| Crystal | Symmetry | Case | Theory | Remark | Result | experiment |
|---|---|---|---|---|---|---|
| SSb₂SeTe | C2/m | - | PBEsol+D3(BJ) | - | volume 26 Å3/atom | - |
| Br₃ClGeRb₂ | Immm | - | PET-OMAD-S (machine-learned potential) | without LO-TO splitting | highest phonon wavenumber at q = 0 (without LO–TO splitting) 125 cm^-1 | - |
| ordered SnSe₀.₅Te₀.₅ | - | isolated sheet | DFT-r2SCAN | - | CBM depth below vacuum 3.5 eV | - |
| Al₄NiSi₂Y | R3̄m | - | DFT-HSE06 | - | calculated band-gap energy 0.0 eV | - |
| BaFeIrO₆ | P312 | pressure: 1.5 GPa | PBEsol+SOC | - | maximum site-projected spin moment 1.578 μ_B; largest absolute orbital contribution to an atom's magnetic moment 0.061 μ_B | - |
| FeGeNi₆ | P4/mmm | under uniaxial strain of +0.8% in the [001] direction | DFT-PBEsol | - | density of states within about 0.2 eV of the Fermi energy 0.753 states/eV per atom; degree of spin polarisation around E_F -39.84 %; maximum site-projected spin moment 2.878 μ_B; magneto-crystalline anisotropy energy per atom (positive values indicate an easy axis) 0.011 meV per atom; E_MCA/V (easy axis positive) 0.156 MJ/m³; orbital magnetic moment μ_L of the most magnetic species 0.051 μ_B | - |
| Li₂O₄U | I4/mmm | - | DFT-PBEsol | without LO-TO splitting | highest phonon wavenumber at q = 0 (without LO–TO splitting) 764 cm^-1 | - |
| O₃U | P2₁2₁2₁ | - | LDA+U | - | volume 13 Å3/atom | O3U (Pm-3m): volume 18.06 Å³/atom (diffraction) |
| A15 GeMo₃ | - | - | DFT-PBEsol | - | density of states within about 0.2 eV of the Fermi energy 0.523 states/eV per atom | - |
| CoHf₃ | Cmcm | - | DFT-HSE06 | doubtful: it includes the strain energy of another functional's geometry | E_form 0.0 eV atom⁻¹ | - |
| BaMgZn₂ | R3m | - | PET-OMat-S (machine-learned potential) | - | bulk modulus K 25 GPa | - |
| BaIn₂O₄ | R3̄m | lattice fixed to that of BaBi₂O₄ | MACE-MPA-0+D3(BJ) (machine-learned potential) | - | Hill shear modulus 15.58 GPa; Young's modulus E in the Hill approximation 37.43 GPa; single-crystal elastic constant C11 29.00 GPa; single-crystal elastic constant C12 9.99 GPa; single-crystal elastic constant C13 7.33 GPa; single-crystal elastic constant C33 105.7 GPa | - |
| Cs₃FeSe₄ | I4/mmm | - | DFT-r2SCAN | not the ground state; doubtful: the cell isn't fully relaxed | E_form -0.8 eV atom⁻¹ | - |
| VGe2 | I4/mmm | - | DFT-r2SCAN | - | calculated density 7.506 g cm⁻³; mean nearest-neighbour (NN) spacing 2.638 Å; a 3.259 Å; c lattice constant 8.175 Å; minimum distance from V to any other atom 2.653 Å | - |
| YScO3 | Pnma | -1% uniaxial strain along [001] | DFT-PBEsol | - | strong-absorption onset (α = 10 μm⁻¹) 4.864 eV; reflectance R at λ = 589 nm 15.15 %; RI at 589 nm 2.275; k at 589 nm 0.000; RI at 193 nm 2.570; k at 193 nm 1.250 | - |
| Ag₂Mn | C2/m | +1.5% biaxial strain in (010), no Poisson relaxation | DFT-PBEsol | - | mean nearest-neighbour (NN) spacing 2.791 Å; smallest first-neighbour distance of silver 2.813 Å; longest Ag–X distance (X = first-shell neighbor) 2.946 Å | - |
| Br₂F₄Pb₃ | P3̄m1 | - | DFT-r2SCAN | doubtful: two programs disagree under PBEsol | harmonic average of the effective mass of holes over crystal directions 4.018 mₑ; ν (Hill average) 0.309 | - |
| SSb₄SeTe₄ | Cm | - | HSE06+D3(BJ) | - | calculated lowest direct bandgap 0.691 eV; harmonic average of the effective mass of holes over crystal directions 0.254 mₑ | - |
| AlPd₇ | P1̄ | - | HISS | - | density of states within about 0.2 eV of the Fermi energy 0.732 states/eV per atom | - |
| NiSi₄TiW₂ | Pm | - | DFT-r2SCAN | - | density of states within about 0.2 eV of the Fermi energy 0.610 states/eV per atom | - |
| Co₄Cr₃Fe | P2₁/m | - | PET-OMat-S (machine-learned potential) | - | Hill shear modulus 124.6 GPa; Young's modulus E in the Hill approximation 309.9 GPa; highest Γ-point phonon frequency of the simulation cell 317.2 cm^-1; E − E(Fmm2 ordering) -4.881 meV per atom; ν (Hill average) 0.243; longitudinal sound velocity v_l (polycrystalline) 6.487 km s⁻¹ | - |
| Co₃Cu₆TiZr₂ | Fmmm | - | DFT-r2SCAN | - | a 5.016 Å; length of lattice vector b 8.220 Å; c lattice constant 15.07 Å; calculated density 8.427 g cm⁻³; mean nearest-neighbour (NN) spacing 2.460 Å; smallest first-neighbour distance of titanium 2.419 Å | - |
| Ga₄HfMoV | I4̄m2 | - | DFT-r2SCAN | - | volume 16 Å3/atom | - |
| CoCr₅ | Cmmm | - | DFT (LDA) | - | E_form 0.1 eV atom⁻¹ | - |